Simulation summary

Crystal & Symmetry & Case & Functional & Result & experiment \\
\hline
Cu₃CoCd₂Mg₂ & P4/mmm, #123 & superlattice period 2 + 2 & DFT-PBEsol & DOS within ~0.4 eV of E_F 0.501 states/eV per atom; degree of spin polarisation around E_F -29.31 %; magnetocrystalline anisotropy per atom (positive favours an easy axis over an easy plane) 0.010 meV/atom; MCA energy density (+ easy axis, − easy plane) 0.105 MJ/m³; orbital magnetic moment of the most magnetic element 0.114 Bohr magnetons; VRH shear modulus G 33.56 GPa & - \\
CsCl-type InRh & - & - & r2SCAN+rVV10 & DOS within ~0.4 eV of E_F 0.486 states/eV per atom & - \\
CoMnSi & Pnma, #62 & - & DFT (LDA) & DOS within ~0.4 eV of E_F 0.660 states/eV per atom; degree of spin polarisation around E_F -26.18 %; maximum site-projected spin moment 3.012 Bohr magnetons & ordered moment 2.6 μB (for Mn, 4.2 K, neutron diffraction) \\
GaAlCo₂Ir₂FeHf & P4̄m2, #115 & superlattice period 1 + 1 & optB86b-vdW & DOS within ~0.4 eV of E_F 0.722 states/eV per atom; degree of spin polarisation around E_F -40.75 %; maximum site-projected spin moment 2.895 Bohr magnetons & - \\
CoSi2 & I4/mcm & - & hybrid DFT (HSE06) & DOS within ~0.4 eV of E_F 0.237 states/eV per atom & - \\
Sc₃LaAs₂P₂ & Cmmm, #65 & superlattice period 1 + 1 & DFT-PBEsol & DOS within ~0.4 eV of E_F 0.168 states/eV per atom & - \\
Au₂Cd₄Pd & P4̄m2, #115 & - & TASK & DOS within ~0.4 eV of E_F 0.294 states/eV per atom & - \\
RhNiAu₂O₄ & R3̄m, #166 & superlattice period 2 + 2 & DFT-PBEsol & DOS within ~0.4 eV of E_F 0.371 states/eV per atom; degree of spin polarisation around E_F 33.56 %; maximum site-projected spin moment 0.709 Bohr magnetons & - \\
CrCoCuIn & P4/nmm & 1 + 1 superlattice & WC & DOS within ~0.4 eV of E_F 0.907 states/eV per atom; degree of spin polarisation around E_F 47.07 %; maximum site-projected spin moment 2.341 Bohr magnetons; magnetocrystalline anisotropy per atom (positive favours an easy axis over an easy plane) 0.081 meV/atom; MCA energy density (+ easy axis, − easy plane) 0.960 MJ/m³; orbital magnetic moment of the most magnetic element -0.018 Bohr magnetons & - \\
LuYGe₂ & Pmma, #51 & superlattice period 1 + 1 & DFT-PBEsol & DOS within ~0.4 eV of E_F 0.476 states/eV per atom; VRH shear modulus G 59.87 GPa; E_VRH 146.9 GPa; ν_H 0.227; polycrystalline longitudinal sound velocity 4.603 km/s; polycrystalline shear wave velocity 2.736 km/s & - \\
SnGaCr₂V₂C₂ & P3̄m1, #164 & superlattice period 2 + 2 & DFT (r2SCAN) & DOS within ~0.4 eV of E_F 0.665 states/eV per atom; degree of spin polarisation around E_F 25.45 %; maximum site-projected spin moment 2.667 Bohr magnetons & - \\
YLu & P-6m2 & 1 + 1 superlattice & optB88-vdW & DOS within ~0.4 eV of E_F 1.637 states/eV per atom & - \\